DFT results

CdSr$_2$O$_2$Br$_2$ (space group No. 12)
functional: WC
conduction-band effective mass: 0.36 mₑ

Li2Te (space group P4/nmm)
functional: LDA
calculated smallest valence-to-conduction band gap at the same k-point: 2.382 eV

ordered Hf$_{0.25}$Zr$_{0.75}$VGe (space group No. 107)
functional: HISS
calculated band gap: 0.0 eV

InFrO$_2$ (space group No. 122), -2% uniaxial strain along [100]
functional: PET-MAD-S 1.6 (machine-learned potential)
strain energy E$_s$: 1.378 meV atom⁻¹
uniaxial stress (+ tensile, − compressive): -0.974 GPa

CuIr$_2$Ta (space group No. 139), +1.6% biaxial strain in the (001) plane
functional: PET-MAD-S 1.6 (machine-learned potential)
strain energy E$_s$: 5.160 meV atom⁻¹
⟨σ$_∥$⟩ (tension positive): 3.747 GPa

IrKRbCsBr$_6$ (space group No. 216)
functional: GGA-PBEsol
enthalpy of formation: -1.3 eV/atom

2H-WSe2 (space group P63/mmc), +4.5% biaxial strain in the (0001) plane
functional: GFN1-xTB (tight binding)
cell volume per atom: 20 Å3/atom
expt.: unstrained WSe2 (P63/mmc): volume = 20.15 Å³/atom (diffraction)

BaCa4O5 (space group C2/m)
functional: rigid-ion Morse (force field)
elastic Debye temperature θ$_D$: 474.9 K

Pt$_2$Ir$_2$Sr$_4$C$_3$N (space group No. 69)
functional: r²SCAN
enthalpy of formation: -0.4 eV/atom

ordered HfPtZn$_{0.5}$Hg$_{0.5}$ (space group No. 2)
functional: r²SCAN
crystallographic density D$_x$: 15.66 g/cm³
mean nearest-neighbour distance: 2.716 Å
average bond length from Zn to its 12 closest atoms: 2.920 Å
average bond length from Hg to its 12 closest atoms: 2.969 Å

mercury telluride (space group No. 216), -1.5% biaxial strain in the (001) plane
functional: r²SCAN
remark: without LO-TO splitting
highest Γ-point phonon frequency: 106 cm^-1
expt.: HgTe (zinc blende, F-43m): highest zone-centre phonon = 116 cm⁻¹ (film, 1.5 K, resonant Raman scattering)

full-Heusler Rh$_2$LiSi
functional: r²SCAN
remark: without LO-TO splitting
highest Γ-point phonon frequency: 494 cm^-1

TaGaSeCl4 (space group C2), -2% uniaxial strain along [100]
functional: r²SCAN+rVV10
cell volume per atom: 26 Å3/atom

PdNa$_2$C$_2$ (space group No. 164)
functional: LDA
cell volume per atom: 17 Å3/atom

LaLi$_2$O$_6$I (space group No. 148), at 8 GPa
functional: GGA-PBEsol
remark: without LO-TO splitting
highest Γ-point phonon frequency: 752 cm^-1

VMg$_2$N$_3$ (space group No. 15)
functional: optB86b-vdW
conduction-band effective mass: 1.03 mₑ